Calculated properties

Compound & Space group & Case & Functional & Remark & Result & observed \\
\hline
Al$_{3}$Co$_{2}$Ir & Cmmm & - & DFT-PBEsol & without LO-TO splitting & ω$_{max}$(Γ) 400 cm-1 & - \\
γ-InSe & - & -1.2% biaxial strain in the (0001) plane & PET-OMat-S+D3(BJ) (machine-learned potential) & without LO-TO splitting & ω$_{max}$(Γ) 226 cm-1 & unstrained InSe (γ (3R), R3m): highest zone-centre phonon = 225 cm⁻¹ (single crystal, A1 nonpolar mode, Raman scattering) \\
As$_{6}$Hf$_{4}$PbSn & I-42m & - & DFT-PBEsol & - & density of states N(E) averaged over approximately E$_{F}$ ± 0.4 eV 0.394 states/eV per atom; Hill shear modulus 44.60 GPa; isotropic Young's modulus in the Voigt–Reuss–Hill (VRH) scheme 118.0 GPa; stiffness matrix element C11 249.6 GPa; stiffness matrix element C12 20.49 GPa; stiffness matrix element C13 64.86 GPa & - \\
YSc2Au3 & P4/mmm & - & r2SCAN+rVV10 & - & formation energy from the elements -0.88 eV/atom & - \\
AsGa$_{2}$PSe$_{6}$Te$_{2}$ & P1 & - & PET-OMat-S (machine-learned potential) & - & cell volume per atom 30.0 Å3/atom & - \\
Sr2N2H & C2/c & - & DFT (r2SCAN) & - & a 13.42 Å; unit-cell parameter b 4.250 Å; cell parameter along the c axis 6.593 Å; crystallographic density D$_{x}$ 3.768 g/cc; average nearest-neighbor distance ⟨d$_{NN}$⟩ 2.001 Å; conventional unit-cell parameter β 106.7 degrees & - \\
HNSr & I4mm & - & DFT (r2SCAN) & - & cell volume per atom 14.4 Å3/atom & - \\
Ag$_{2}$BeSnTe$_{4}$ & I-42m & +0.75% shear strain between [100] and [001] & DFT-PBEsol & - & density of states N(E) averaged over approximately E$_{F}$ ± 0.2 eV 0.199 states/eV per atom; total energy per atom referenced to zero strain 0.118 meV/atom; shear stress σ$_{s}$ 0.171 GPa & - \\
PbSn$_{2}$Ta$_{9}$ & C2/m & -1.2% biaxial strain in the (100) plane & HSE03+SOC & - & calculated E$_{g}$ 0.00 eV & - \\
Zr2InN & P63/mmc & +0.75% biaxial strain in the (0001) plane & hybrid DFT (HSE06) & - & calculated E$_{g}$ 0.00 eV & - \\
orthorhombic S$_{2}$Si & - & +3% uniaxial strain along [100], other dimensions held & rVV10 & without LO-TO splitting & ω$_{max}$(Γ) 589 cm-1 & unstrained S2Si (bulk chain structure of edge-sharing tetrahedra, Ibam): highest zone-centre phonon = 630 cm⁻¹ (Raman) \\
F$_{6}$NaNb & Fm-3m & on the lattice of InNbF6 & AM05 & - & calculated E$_{g}$ 5.53 eV & - \\
MgBe3Te4 & P-43m & - & B3LYP & - & calculated E$_{g}$ 3.45 eV & - \\
AuGeSc & P6$_{3}$mc & +1% uniaxial strain along [11-20] & DFT (r2SCAN) & - & density of states N(E) averaged over approximately E$_{F}$ ± 0.2 eV 0.313 states/eV per atom; total energy per atom referenced to zero strain 0.730 meV/atom; stress along the uniaxial loading direction (positive for tension) 1.256 GPa & - \\
TiHfNbIr & F-43m & - & SevenNet-0 (machine-learned potential) & - & polycrystalline longitudinal sound velocity 4.081 km s⁻¹; polycrystalline transverse sound velocity 0.881 km s⁻¹; θ$_{D}$ from elastic constants 116.1 K & - \\
1T-NbTe2 & P-3m1 & at 2 GPa & BEEF-vdW & - & cell volume per atom 26.6 Å3/atom & NbTe2 (C2/m) at ambient pressure: volume = 26.20 Å³/atom (diffraction) \\
AsBaGeRh$_{2}$ & I4mm & - & rev-vdW-DF2 & - & formation energy from the elements -0.66 eV/atom & - \\
MgSe$_{4}$SiTl$_{2}$ & I-42m & - & DFT (LDA) & - & calculated minimum vertical band gap 0.261 eV & - \\
BP & Fmm2 & - & GW (G₀W₀@HSE06) & - & calculated E$_{g}$ 0.73 eV & BP (F-43m): band gap = 2.1 eV \\
NO$_{2}$ScTi & I2$_{1}$2$_{1}$2$_{1}$ & - & MACE-MPA-0 (machine-learned potential) & - & cell volume per atom 11.0 Å3/atom & - \\
AlHf$_{4}$Ni & I422 & - & hybrid DFT (HSE06) & - & density of states N(E) averaged over approximately E$_{F}$ ± 0.2 eV 0.805 states/eV per atom & - \\
PdS$_{3}$Si & C2/m & - & DFT (LDA) & - & directionally averaged hole effective mass (harmonic mean) 1.227 m_0 & - \\
GeKP & P3m1 & - & vdW-DF3-opt1 & doubtful & electron effective mass m* 0.27 m_0 & - \\
Zn2SnSiN4 & I-4 & - & DFT (LDA) & - & calculated E$_{g}$ 1.51 eV & - \\
NaO$_{2}$RbZn & I4mm & - & SevenNet-l3i5 (machine-learned potential) & - & lowest zone-center optical phonon frequency (negative if imaginary) -103.7 cm-1 & - \\
CsGa$_{2}$KPb$_{2}$ & P4mm & - & DFT-PBEsol & doubtful & density of states N(E) averaged over approximately E$_{F}$ ± 0.2 eV 0.345 states/eV per atom & - \\
NaPt$_{2}$S$_{3}$ & R-3m & on the lattice of NaPt2Se3 & hybrid DFT (HSE06) & - & lowest zone-center optical phonon frequency (negative if imaginary) 12.86 cm-1 & - \\
AlCuMg$_{2}$Se$_{4}$ & I-42m & - & SOGGA & - & compression modulus 60 GPa & - \\
As$_{2}$Br$_{2}$Hg$_{3}$ & P-1 & - & r2SCAN+D3(BJ)-ATM+SOC & - & directionally averaged hole effective mass (harmonic mean) 0.304 m_0 & - \\
MgO$_{6}$SrTi$_{2}$ & Fm-3m & - & MACE-MPA-0+D3(BJ) (machine-learned potential) & - & formation energy from the elements -3.04 eV/atom & - \\
F$_{5}$LiTl$_{4}$ & I4/m & - & r2SCANh+SOC & - & calculated minimum vertical band gap 3.275 eV & - \\
CsLaO$_{2}$ & R-3m & - & SG4 & - & cell volume per atom 20.6 Å3/atom & - \\